| Crystal | Symmetry | System | Functional | Remark | Cell volume per atom [A^3/atom] | observed |
|---|---|---|---|---|---|---|
| Ca3GeO | Imma | - | SevenNet-0 (machine-learned potential) | - | 21 | Ca3GeO (Pm-3m): volume 21.14 Å³/atom (diffraction) |
| Ga4PSb3 | No. 215 | - | DFT-r2SCAN | - | 26 | - |
| Cu3Zn | No. 194 | - | r2SCAN+SOC | - | 12 | - |
| Sc2NiZn3 | R-3m | - | DFT-PBEsol | - | 15 | - |
| CuCdVO4 | Cmcm | - | r2SCAN-L | - | 13 | volume 12.72 Å³/atom (diffraction) |
| AlGaNb2Sb2 | No. 115 | - | PET-OMat-S (machine-learned potential) | - | 20 | - |
| InSe | I4/mcm | - | N12 | - | 27 | - |
| K4InBr5 | I4/m | - | DFT-PBEsol | - | 35 | - |
| NbO6Pb2Ti | No. 123 | +2% biaxial strain in the (001) plane | r2SCAN+rVV10+SOC | - | 13 | - |
| CdLi4N2 | No. 166 | - | SevenNet-0 (machine-learned potential) | - | 12 | - |
| perovskite AlCTi3 | - | - | DFT (LDA) | - | 14 | - |
| AsGaNa | No. 12 | - | PET-OMat-S (machine-learned potential) | - | 24 | - |
| As4OSSe4 | No. 8 | - | DFT (LDA) | - | 21 | - |
| I2KTl | No. 160 | - | DFT-r2SCAN | - | 45 | - |
| HfZnAl2 | P4/mmm | - | DFT-HSE06 | - | 17 | - |
| Zr4PdPt | P4/mmm | - | EAM (force field) | - | 21 | - |
| CoRh5 | No. 123 | at 6 GPa | DFT-r2SCAN | doubtful | 13 | - |
| I4NbO2Ta | No. 8 | - | rVV10 | - | 27 | - |
| GaInN2 | No. 166 | +0.8% biaxial strain in the (10-10) plane | GFN1-xTB (tight binding) | - | 13 | - |
| GeRh4SiTi2 | No. 65 | -0.75% biaxial strain in the (001) plane | HISS | - | 13 | - |
| SeSn4Te3 | No. 166 | - | SevenNet-0 (machine-learned potential) | - | 32 | - |
| AlCaPdSi2 | No. 119 | - | HSE12s | - | 18 | - |
| CdGa2Se4 | P-42m | - | PET-MAD-S 1.6 (machine-learned potential) | - | 26 | CdGa2Se4 (I-4): volume 25.28 Å³/atom (diffraction) |
| La3YPSbBi2 | Pm | - | DFT-HSE06 | - | 32 | - |